In the lab, unstrained Ga2Pt (Fm-3m) shows a volume of 17.21 Å³/atom (diffraction). fluorite-type Ga2Pt ((110)-plane biaxial strain: -3%) was studied in PBE, where its mean atomic volume equals 18 A^3/atom.

Within PBEsol, CuPt-type In0.5Al0.5P is found to have a G_VRH of 38.00 GPa, a modulus of elasticity (Hill average) of 97.67 GPa, an elastic modulus C11 of 133.7 GPa, an elastic modulus C12 of 50.45 GPa and an elastic modulus C13 of 42.44 GPa.

CuIr (P4/mmm, tetragonal) was studied in PBEsol, where its compression modulus equals 262 GPa.

Measurements on WSrO4 (I41/a) find a bulk modulus of 63 GPa (scheelite, powder, ADXRD in diamond-anvil cell). scheelite-type WSrO4 was studied in PET-OMAD-S (machine-learned potential), where its compression modulus equals 70 GPa.

Within PET-OMAD-S (machine-learned potential), ordered Hg0.5Zn0.5S (P3m1, trigonal) is found to have an elastic modulus C44 of 20.14 GPa, an isotropic Poisson ratio (VRH) of 0.347, a polycrystalline P-wave velocity of 3.900 km/s, a S-wave velocity of the polycrystalline material of 1.887 km/s and a Debye temperature from elastic constants of 225.0 K.

Experiment gives Ba2SnO4 (I4/mmm) at ambient pressure a volume of 16.17 Å³/atom (diffraction). Ruddlesden-Popper Ba2SnO4 (I4/mmm) (at 1.5 GPa) was studied in rigid-ion Morse (force field), where its mean atomic volume equals 16 A^3/atom.

Li2ZrN2 (P-3m1) (-0.8% biaxial strain in the (0001) plane) was studied in GW (G0W0@PBEsol), where its calculated bandgap equals 2.6 eV.

Within r²SCAN, In2Pt (Fm-3m, cubic) is found to have a calculated bandgap of 0.0 eV.

Experiment gives K2CsSb (Fm-3m) a band gap of 1.0 eV (cubic, AlCu2Mn type, p-type). Within GLLB-SC, cubic K2CsSb is found to have a calculated direct band gap of 3.172 eV.

TiAg (P4/nmm) (on the lattice of TiCd) was studied in PBEsol, where its c-axis resistivity scaling figure of merit (ρ_0λ) equals 15.67 10⁻¹⁶ Ω m².

Within LDA, LaTe (P63/mmc, hexagonal) is found to have a density of electronic states g(E) within roughly 0.2 eV on either side of the Fermi level of 0.734 states/eV per atom.

Measurements on CdSe (P63mc) find a thermal conductivity of 9 W/(m K) (300 K, approximate), a thermal conductivity of 6.2 W/(m K) (hexagonal, point group 6mm, single crystal, in the basal plane, 293 K) and a thermal conductivity of 6.9 W/(m K) (hexagonal, single crystal, along c). cadmoselite (CdSe) was studied in PBEsol, where its frequency of the lowest Γ-point optical mode (negative values denote imaginary frequencies) equals 32.74 cm-1, its average lattice thermal conductivity at 300 K equals 7.428 W m-1 K-1, its 300 K lattice thermal conductivity (LTC) transverse to the c axis equals 7.121 W m-1 K-1, its phonon thermal conductivity along the c-axis at 300 K equals 8.043 W m-1 K-1 and its mean phonon thermal conductivity κ_ph at 300 K, excluding phonon-isotope scattering equals 7.637 W m-1 K-1.

Experimentally, PbF2 (Fm-3m) has a band gap of 5.0 eV (CaF2 type, approximate). beta-PbF2 was studied in PBE, where its calculated bandgap equals 4.4 eV.

Within PBE+D3(BJ), ordered Ge0.5Si0.5C (P-6m2, hexagonal) (sheared by +2.25% between the [11-20] and [0001] axes) is found to have an avg. NN distance r_NN of 1.827 Å, a d_min(Si–first shell) of 1.827 Å and a maximum first-shell Si–neighbour separation r_max of 1.827 Å.

Within PW91, shandite-type Ni3Sn2S2 (R-3m) is found to have a density of electronic states g(E) within roughly 0.2 eV on either side of the Fermi level of 0.498 states/eV per atom.

Within PBE+D3(BJ), halite (NaCl) (uniaxial strain ∥ [110]: +1.6%, transverse dimensions constant) is found to have an E_strained − E_unstrained of 0.834 meV per atom and a uniaxial stress σ (positive in tension) of 0.742 GPa.

In the lab, WN (P-6m2) shows a volume of 10.23 Å³/atom (diffraction). delta-WN (P-6m2, hexagonal) was studied in RPBE+SOC, where its mean atomic volume equals 11 A^3/atom.

ordered Sc0.25Ga0.25Al0.5N (P4mm, tetragonal) was studied in PBEsol, where its mean atomic volume equals 9 A^3/atom.

Within PBEsol, CdTi2 (I4/mmm, tetragonal) is found to have a basal-plane ρλ of 13.85 10⁻¹⁶ Ω m² and a c-axis resistivity scaling figure of merit (ρ_0λ) of 24.83 10⁻¹⁶ Ω m².

Cu2BaSe2 (I4/mmm, tetragonal) ((001)-plane biaxial strain: -0.5%) was studied in PBEsol, where its frequency of the lowest Γ-point optical mode (negative values denote imaginary frequencies) equals 55.38 cm-1.

Within PBEsol, VTaN2 (Imm2, orthorhombic) is found to have a G_VRH of 253.7 GPa, a modulus of elasticity (Hill average) of 614.9 GPa, an isotropic Poisson ratio (VRH) of 0.212, a polycrystalline P-wave velocity of 7.848 km/s, a S-wave velocity of the polycrystalline material of 4.746 km/s and a Debye temperature from elastic constants of 735.5 K.

Measurements on H2CdO2 (P-3m1) find a band gap of 4.45 eV (nanostructure, 40 nm, optical absorption). Within PBE+D3(BJ), H2CdO2 (P-3m1, trigonal) ((0001)-plane biaxial strain: -2.4%) is found to have a calculated bandgap of 1.7 eV.

Within PBEsol, marcasite-type RuAs2 (remark: without LO-TO splitting) is found to have an ω_max(Γ) of 306 cm-1.

AlB2-type TaB2 (P6/mmm) was studied in LDA, where its basal-plane ρλ equals 5.731 10⁻¹⁶ Ω m² and its c-axis resistivity scaling figure of merit (ρ_0λ) equals 5.566 10⁻¹⁶ Ω m².